DFT results

formula  space group  system  theory  atomic volume [A^3/atom]  expt.
tetragonal ordered AlP0.4Sb0.6  I-4m2, no. 119  -  PET-MAD-S 1.6 (machine-learned potential)  25.6  -
orthorhombic Cd2Ag3  Immm, no. 71  -1.5% uniaxial strain along [001]  PET-OMat-S (machine-learned potential)  19.0  -
SrAgO2  C2/m  -  r²SCAN+D3(BJ)  15.2  -
WPt3  P63/mmc  -  r²SCAN+rVV10  15.1  -
BaAgSn  P63/mmc  -  optB86b-vdW  31.8  -
monoclinic Lu2S3  P21/m, no. 11  -  hybrid DFT (HSE06)  24.8  -
tetragonal ordered Ag2Te0.5Se0.5  P4mm, no. 99  -  vdW-DF3-opt1  24.6  -
rhombohedral HgBe3S2Te2  R3m, no. 160  -  DFT-PBEsol  20.8  -
tetragonal Pt2NiIn  P4/mmm, no. 123  -  PET-OMat-S (machine-learned potential)  15.5  -
monoclinic Cu2SnS3  Cc, no. 9  at 6 GPa  DFT-PBEsol  18.3  Cu2SnS3 (Cc) at ambient pressure: volume 20.11 Å³/atom (diffraction)
monoclinic SrPbZnO2ICl  Cm, no. 8  -  MACE-MPA-0 (machine-learned potential)  24.4  -
trigonal Zr2Sn2PtS10  P-3m1, no. 164  at 1 GPa  PET-OMat-S+D3(BJ) (machine-learned potential)  20.7  -
monoclinic BiSeI  P21/m, no. 11  -  HSE06+D3(BJ)  33.3  BiSeI (Pnma): volume 32.34 Å³/atom (293 K, diffraction)
TaW3  P2/m  -  EAM (force field)  16.3  -
trigonal Cs4Sn3PbSb4  P3m1, no. 156  -0.8% biaxial strain in the (10-10) plane  SevenNet-0 (machine-learned potential)  43.0  -
trigonal ordered Mg0.25Cd0.5Hg0.25S  P3m1, no. 156  -  r²SCAN+D3(BJ)  24.5  -
tetragonal CaAu3B  P4mm, no. 99  -  DFT (r2SCAN)  17.8  -
tetragonal V2IrRh5  I4/mmm, no. 139  -  DFT (r2SCAN)  13.5  -
tetragonal ZrTa5Pd2Zn4  I4/mmm, no. 139  -  PET-MAD-S 1.6 (machine-learned potential)  16.4  -
rhombohedral Cu5Sn  R32, no. 155  -  DFT (LDA)  12.6  -
rhombohedral Mg2Cu3Sb  R-3m, no. 166  -  HISS  16.7  -
trigonal TaNbC  P31m, no. 157  -  GAM  13.7  -
monoclinic C2Cl4S2  P21/c, no. 14  at 1.5 GPa  r²SCAN+D3(BJ)  19.8  -
rhombohedral Al5B2P2N5  R3m, no. 160  -  DFT (r2SCAN)  11.1  -